{"formula": "Ni", "case": "ferromagnetic order", "xc": "optB88-vdW", "net spin moment [Bohr magnetons per atom]": 0.61, "experiment": "Ni (Fm-3m): saturation moment per atom 0.6 μB (bulk value)"}
{"formula": "hexagonal V5BGe3", "sg": "P6_3/mcm", "xc": "PBE", "net spin moment [Bohr magnetons per atom]": 0.00}
{"formula": "RbNiRhF6", "sg": "Imma", "xc": "PBE+U", "net spin moment [Bohr magnetons per atom]": 0.00}
{"formula": "cubic AgCuCoSn", "sg": "F-43m", "xc": "PBE", "net spin moment [Bohr magnetons per atom]": 0.22}
{"formula": "monoclinic Nb2WMoO8", "sg": "C2/m", "xc": "RPBE", "net spin moment [Bohr magnetons per atom]": 0.07}
{"formula": "MnFe6Pt", "sg": "Cmmm", "case": "at 3 GPa", "xc": "PBE", "net spin moment [Bohr magnetons per atom]": 2.12}
{"formula": "V2S5", "sg": "Cmmm", "case": "at 1.5 GPa", "xc": "WC", "net spin moment [Bohr magnetons per atom]": 0.12}
{"formula": "CsCl-type TmMg", "xc": "RPBE", "net spin moment [Bohr magnetons per atom]": 0.79}
{"formula": "L10 FePd", "case": "P = 2.5 GPa", "xc": "PBE", "net spin moment [Bohr magnetons per atom]": 1.65, "experiment": "FePd (alloy, Fm-3m) at ambient pressure: saturation moment per atom 1.685 μB (magnetic induction)"}
{"formula": "monoclinic YMn2NbO6", "sg": "P2_1/c", "xc": "r2SCAN", "net spin moment [Bohr magnetons per atom]": 0.00}
{"formula": "Cd2Mn2SeTe3", "sg": "Cm", "case": "+4.5% biaxial strain in the (001) plane", "xc": "PBEsol", "net spin moment [Bohr magnetons per atom]": 1.25}
{"formula": "FeCoNi", "sg": "P3m1", "xc": "r2SCAN", "net spin moment [Bohr magnetons per atom]": 1.74, "experiment": "Fe0.3333Co0.3333Ni0.3333 (alloy, Fm-3m): saturation moment per atom 1.7 μB (5 K, SQUID magnetometry)"}